Simulation summary

PdSrF4 (I4/mcm, tetragonal) | PBEsol | magnetic moment: 0.00 μB/atom
PtGe15Te8Se8 (P1, triclinic) | r²SCAN | formation energy: -0.07 eV/atom
TiHf2Si2 (P4/mbm, tetragonal) | PBEsol | magnetic moment: 0.00 μB/atom
CuGeAsS (R3m) | HSE06 | complexity factor of the holes in HSE06: 2.8 | hole mass in HSE06, in the lightest direction: 0.35 mₑ | hole mass in HSE06, in the heaviest direction: 1.16 mₑ | least vertical distance from the holes' band to the next, near its edge, in HSE06: 0.01 eV | assured complexity factor of the holes in HSE06: 2.8 | assured density-of-states mass of the holes in HSE06: 0.91 mₑ
ZnCd5O6 (C2/m, monoclinic), Ga interstitial (Ga_i) | r²SCAN | volume that one added Ga atom takes up: 36.1 Å³ | change of the cell's net moment with one Ga atom added: 0.00 μB
Zr4SrBa3O12 (I4/mmm, tetragonal) | r2SCAN+rVV10 | volume: 14.5 Å³/atom
Cu2CdGeTe4 (I-4) | r2SCAN+rVV10 | volume: 28.2 Å³/atom
Sc3P2S (Immm), (010) surface | r²SCAN | work function: 3.36 eV
Rh3Y7 (P6_3mc, hexagonal) | r²SCAN | density: 5.94 g/cm³ | energy above competing phases: 6 meV/atom | cohesive energy: 5.12 eV/atom | states at Fermi level: 0.62 per eV per atom
α-Fe2O3 (R-3c) | r2SCAN+rVV10 | volume: 9.9 Å³/atom [measured: volume = 10.06 Å³/atom (diffraction)]
InSbSe (Pm), (010) surface | r²SCAN (remark: perhaps lowered by a distortion) | surface energy: 0.57 J/m2
Rb2SiS3 (C2/m), (110) surface | r²SCAN | surface energy: 0.20 J/m2
ZnMgSi2As4 (I-4, tetragonal), Fe-on-Si substitution (Fe_Si) | r2SCAN, against HSE06's band edges | defect's donor level, below the conduction-band bottom: 1.68 eV | defect's acceptor level, above the valence-band top: 0.51 eV | defect's deepest level, from the nearer band edge: 0.51 eV | peak of the defect's emission: 1.17 eV | defect's classical barrier to capture: 2.56 eV
Hf3GeO8 (I-42m, tetragonal) | DD-r2SCANH with spin-orbit coupling | excess of the least direct gap over the band gap by DD-r2SCANH: 0.14 eV
AlFeHf (Amm2, orthorhombic) | r²SCAN (remark: the magnetic order is undecided) | magnetic moment: 0.00 μB/atom
Zn4HgS5 (R3m, rhombohedral) | r2SCAN+rVV10 | bulk modulus: 76 GPa